Simulation summary

HSE06 run on As1 Li1 Ni1 O4 (space group No. 74) finished: volume = 9.6 Å³/atom
r2SCAN+rVV10 run on Y5NiS4 (space group C2/m) finished: calculated bandgap = 0.00 eV
r²SCAN run on Pt7 Sn1 (space group No. 225) finished: formation energy per atom = -0.19 eV/atom
HSE06+D3 run on As4 Se4 (space group No. 14) finished: calculated bandgap = 1.50 eV [expt.: As4 Se4 (amorphous): optical gap = 1.55 eV (298 K, glass; edge at 15% transmission, 0.178 cm thick (absorption about 8 cm-1), optical transmission)]
r2SCAN+rVV10 run on Li2 N2 Sn1 (space group No. 164) finished: volume = 9.9 Å³/atom
HSE06 with spin-orbit coupling where it matters, averaged at 300 K, over all directions run on alpha-ZnP2 (space group P43212) finished: ⟨m_h*⟩ (HSE06) = 0.61 m_e [expt.: ZnP2 (P21/c): hole mass = 4.27 m_e (along a, exciton reflectivity and transmission spectra)]
HSE06 run on Ba1 Cd2 O3 (space group No. 59) finished: formation energy per atom = -1.56 eV/atom
r²SCAN run on B18 Mn1 W5 (space group No. 156) finished: elastic shear modulus = 229 GPa, elastic modulus (E) = 538 GPa
r2SCAN+rVV10 run on La3PbC (space group Pm-3m) finished: elastic shear modulus = 44 GPa, elastic modulus (E) = 108 GPa
HSE06 run on Cu1 Nb1 O3 (space group No. 12) finished: net spin moment = 0.00 Bohr magnetons per atom
HSE06 run on Mg3 O8 Ta2 (space group No. 15) finished: calculated minimum vertical gap between the valence and conduction bands = 6.31 eV, ρ = 5.82 g/cm^3, E_compound − E_competing phases = 38 meV per atom
the study of doping limits (r2SCAN, against HSE06's band edges) run on chalcopyrite MgSiP2 (space group I-42d) finished: depth of the n-type pinning level below the bottom of the conduction band = -0.44 eV, p-type dopability limit above the valence band edge = 0.29 eV, higher of the two doping limits, each measured into the gap from its band edge = 0.29 eV
B3LYP run on Al7 Cu8 Nb1 O16 (space group No. 166) finished: ρ = 5.07 g/cm^3, E_compound − E_competing phases = 131 meV per atom
r²SCAN run on Hf6PtC4 (space group Cmcm) finished: elastic shear modulus = 135 GPa, elastic modulus (E) = 333 GPa
r2SCAN+rVV10 run on Ca2ZnP2 (space group Cmc21), (130) surface finished: surface formation energy = 0.95 J m⁻²
B3LYP run on CdCN2 (space group R-3m) finished: calculated bandgap = 3.84 eV
r2SCAN+rVV10 run on B1 Cu2 Ga1 Se4 (space group No. 82) finished: ρ = 5.70 g/cm^3, E_compound − E_competing phases = 29 meV per atom, cohesive energy E_c = 3.92 eV/atom
r²SCAN run on Zr3C2N (space group P-3m1), interstitial B finished: E_b of one added B atom = -3.19 eV, relaxation volume of one B interstitial = 6.9 Å³, change in total magnetization of the cell upon insertion of one B atom = 0.00 μ_B
r²SCAN run on paramontroseite VO₂ finished: K_0 = 90 GPa [expt.: VO2 (monoclinic M1, P21/c): bulk modulus = 213 GPa (300 K, high-pressure powder XRD)]
r2SCAN+rVV10 run on Bi2 Br1 O4 Tb1(001) surface (space group No. 123) (remark: 4f levels left out) finished: electron affinity χ from a semilocal functional = 5.28 eV, ionisation potential from a semi-local functional = 6.99 eV
r²SCAN run on NpTaO4 (space group C2/c) finished: ρ = 10.01 g/cm^3, E_compound − E_competing phases = 6 meV per atom, cohesive energy E_c = 7.31 eV/atom
r²SCAN run on Na1 O8 V3 (space group No. 11) finished: calculated minimum vertical gap between the valence and conduction bands = 2.45 eV
HSE06 run on B2 Lu2 Na2 O10 Te1 (space group No. 14) finished: calculated minimum vertical gap between the valence and conduction bands = 5.10 eV
r²SCAN run on In7 Ni3 (space group No. 229) finished: formation energy per atom = -0.18 eV/atom [expt.: formation enthalpy = -176.9 kJ/mol, or -0.1833 eV/atom (298.15 K, experimental value quoted from Schmid)]